DFT results

crystal & space group & experiment & functional & shear modulus G [GPa] & elastic modulus [GPa] \\
\hline
Cu2HgO4 & No. 2 & - & r2SCAN+rVV10 & 22 & 61 \\
ZnSnAs2 & No. 160 & ZnSnAs2 (I-42d): Young's modulus = 98 GPa & r2SCAN+rVV10 & 33 & 83 \\
MgGaH5 & No. 62 & - & r²SCAN & 14 & 33 \\
SrCa3Hf4O12 & Pm & - & r²SCAN & 99 & 249 \\
IrZnIn & No. 62 & - & r²SCAN & 43 & 116 \\
Ta4Mo3Ir & No. 47 & - & r²SCAN & 103 & 272 \\
Fe3(PO4)2(OH)3 & No. 60 & - & r2SCAN+U & 55 & 139 \\
Ba8HfSn7O24 & I4/mmm & - & r²SCAN & 103 & 254 \\
SrPdGa3 & No. 63 & - & LDA & 42 & 108 \\
Tl3Ca4O9 & No. 12 & - & r2SCAN+rVV10 & 42 & 114 \\
Th2MgGa2 & No. 127 & - & r²SCAN & 45 & 113 \\
HgCd2SeS2 & No. 36 & - & r2SCAN+rVV10 & 14 & 40 \\
BaMg2Pt & No. 63 & - & r2SCAN+rVV10 & 22 & 55 \\
monoclinic AlNbO4 & No. 12 & - & r²SCAN & 82 & 216 \\
Cu20NbO12(AsO4)7 & No. 1 & - & r2SCAN+U & 42 & 110 \\
EuNi4As2 & No. 136 & - & r2SCAN+rVV10 & 66 & 171 \\
hexagonal C40 TiSi2 & - & TiSi2 (Fddd): shear modulus = 116.9 GPa (single crystal, Hill average of Nakamura's measured elastic constants), Young's modulus = 250 GPa & GGA-PBEsol & 125 & 295 \\
CaAl4 & No. 139 & - & r2SCAN+rVV10 & 27 & 71 \\
Cu2ZnSiSeS3 & No. 7 & - & r²SCAN & 37 & 96 \\
CuHf3N2 & No. 194 & - & r²SCAN & 89 & 232 \\
MgScAlO4 & C2/m & - & r2SCAN+rVV10 & 86 & 223 \\
Ga4GeSb2Se & I-4 & - & r²SCAN & 35 & 87 \\
La3AgSnS7 & No. 173 & - & r2SCAN+rVV10 & 32 & 82 \\
Th2OsSi2 & C2/m & - & r2SCAN+rVV10 & 56 & 144 \\